DFT results

| Formula | Space group | Case | Theory | Remark | Result | expt. |
|---|---|---|---|---|---|---|
| MnNb | Pm3̄m | - | MS2 | - | mean atomic volume 14.2 Å3/atom | - |
| BaMgO2 | P4/nmm | - | DFT-PBEsol | without LO-TO splitting | highest Γ-point phonon frequency 543 1/cm | - |
| CaScNi₂Al₄ | Amm2 | at the lattice parameters of YScNi₂Al₄ | DFT-PBEsol | - | ρ(300 K) 22.9 micro-ohm cm | - |
| HfGe | P6₃/mmc | initial structure: wurtzite | DFT-r2SCAN | - | ρλ figure of merit for c-axis transport 34.30 10⁻¹⁶ Ω m²; relative total energy (Fm3̄m phase taken as zero) 355.7 meV atom⁻¹ | - |
| MoFeCoPb | F4̄3m | - | DFT-r2SCAN | - | E_f 0.57 eV/atom | - |
| Au₅InP | P4/mmm | - | DFT-PBEsol | - | electronic DOS in a window of about ±0.2 eV centered on the Fermi energy 0.344 states/eV per atom | - |
| Cs₂K₂ZnP₂ | R3̄m | (112̄0)-plane biaxial strain: +1.5% | DFT-PBEsol | - | calculated minimum direct band gap 1.192 eV | - |
| Ba₂InO₃F | P4/nmm | (001)-plane biaxial strain: -2% | WC | - | strain energy per atom 7.426 meV atom⁻¹; ⟨σ∥⟩ (tension positive) -3.606 GPa | - |
| NaCl-type CsBr | - | - | DFT-PBEsol | - | calculated band gap 4.35 eV | CsBr (CsCl type, Pm-3m): band gap = 7.3 eV (mostly low-temperature values) |
| Zr2Si3C5 | I-4m2 | - | BEEF-vdW | - | mean atomic volume 12.7 Å3/atom | - |
| CuTl2PSe2 | I-4m2 | - | DFT-PBEsol | - | bulk elastic modulus 56 GPa | - |
| ZnSc₂O | R3m | - | DFT-PBEsol | - | mean atomic volume 15.0 Å3/atom | - |
| RuAl₂ | P4/mmm | - | r2SCAN+SOC | - | electronic DOS in a window of about ±0.4 eV centered on the Fermi energy 0.376 states/eV per atom | - |
| Cd₃SSeTe | Imm2 | - | PET-OMat-S (machine-learned potential) | - | E_f -0.56 eV/atom | - |
| tetragonal GeP | I4mm | - | DFT-HSE06 | - | calculated band gap 0.00 eV | GeP (C2/m): band gap = 0.9 eV |
| CaCuN | P42/mmc | - | DFT-HSE06 | - | calculated minimum direct band gap 1.492 eV | - |
| YZr₂Ni₂ | I4/mmm | at the lattice parameters of YTa₂Ni₂ | r2SCAN+rVV10 | - | electronic DOS in a window of about ±0.2 eV centered on the Fermi energy 1.140 states/eV per atom | - |
| CsRbInGaO₄ | I4̄ | - | MN15-L | - | calculated minimum direct band gap 3.005 eV | - |
| CoAlO₃ | R3̄ | at the lattice parameters of TiAlO₃ | DFT-PBEsol | - | lowest zone-centre optic mode frequency (negative when imaginary) 253.1 1/cm | - |
| LaYSn2 | P4/mmm | - | DFT-PBEsol | - | mean atomic volume 27.5 Å3/atom | - |
| Mg₂AsPSe₆ | R3 | - | mBEEF | - | harmonic mean of the directional hole effective masses 0.962 mₑ | - |
| MgZrN₂ | R3̄m | (0001)-plane biaxial strain: -2% | r2SCAN+rVV10 | - | strain energy per atom 16.10 meV atom⁻¹; ⟨σ∥⟩ (tension positive) -11.44 GPa | - |
| cubic pyrochlore Ca₂Ta₂O₇ | - | - | DFT-r2SCAN | doubtful: two programs disagree under PBEsol | static dielectric constant κ 62.7 | Ca2Ta2O7 (monoclinic weberite polytype): static permittivity = 22.6 (ceramic, microwave frequency, corrected for porosity) |
| MgZr₃C | Pm3̄m | - | DFT (LDA) | - | E_f -0.37 eV/atom | - |